Simulation summary

monoclinic B4N3P (space group Cm, no. 8) was studied in HSE06@PBE, where its computed band-gap energy equals 1.77 eV.
cubic potassium tantalum niobium oxide K2TaNbO6 (space group Fm-3m, no. 225) was studied in HSE06@PBE, where its computed band-gap energy equals 3.60 eV. In experiments on KTa0.5Nb0.5O3 (alloy), the band gap is 3.6 eV.
Within PBEsol, the (11-20) surface of CdHgSeTe (space group R3m) (4.5 Å film) is found to have a computed band-gap energy of 1.60 eV.
Within PBE+D3(BJ), the (100) surface of Rb2S3 (space group Cmc21) (11.0 Å film) is found to have a computed band-gap energy of 1.47 eV.
Within HSE06@PBE, a 2D form of BiSb3Te6 is found to have a computed band-gap energy of 1.13 eV.
a tetragonal stannous fluoride(001) slab (8.2 Å thin film) was studied in HSE06, where its computed band-gap energy equals 4.64 eV.
A 2D form of Sn3TeSe5 was studied in PBE, where its computed band-gap energy equals 0.55 eV.
Within r2SCAN, a (100)-oriented surface of orthorhombic hafnium oxide (HfO2) (space group Pca2_1, no. 29) (10.5 Å thin film) is found to have a computed band-gap energy of 4.62 eV. In the lab, bulk HfO2 (phase not stated) shows a band gap of 5.8 eV.
Within PBEsol, titanium dioxide-II is found to have a computed band-gap energy of 2.62 eV. In the lab, TiO2 (Pbcn) shows a band gap of 3.18 eV (powder, nanostructure, valence-loss EELS and UV-VIS diffuse reflectance).
Within HSE03, orthorhombic boron nitride (BN) (space group Fmm2, no. 42) is found to have a computed band-gap energy of 4.42 eV. As measured, BN (hexagonal, P63/mmc) has a band gap of 5.8 eV (direct).
a tetragonal yttrium scandium indium nitride YSc2InN4(100) slab (space group I4/mmm, no. 139) (9.3 Å thin film) was studied in PBEsol, where its computed band-gap energy equals 0.91 eV.
A sheet of Bi4Sb2S9 was studied in rev-vdW-DF2, where its computed band-gap energy equals 0.76 eV.
A (0001)-oriented surface of akimotoite (magnesium metasilicate) (space group R-3, no. 148) (9.2 Å thin film) was studied in PBE0@PBE, where its computed band-gap energy equals 6.23 eV. Measurements on bulk MgSiO3 (enstatite, Pbca) find a band gap of 8.8 eV (300 K, normal-incidence specular reflectance).
Within PBEsol, a monoclinic magnesium cadmium zinc oxide MgCdZnO3(010) slab (space group Cm, no. 8) (8.3 Å thin film) is found to have a computed band-gap energy of 1.31 eV.
α-cristobalite silica was studied in HSEsol, where its computed band-gap energy equals 7.28 eV. In experiments on SiO2 (phase not stated), the band gap is 9.0 eV (300 K).
A (010)-oriented surface of orthorhombic yttrium niobate (YNbO4) (space group Imm2, no. 44) (6.6 Å thin film) was studied in HSE06@PBE, where its computed band-gap energy equals 5.57 eV. When bulk YNbO4 (C2/c) is measured, the band gap is 4.4 eV (transmittance).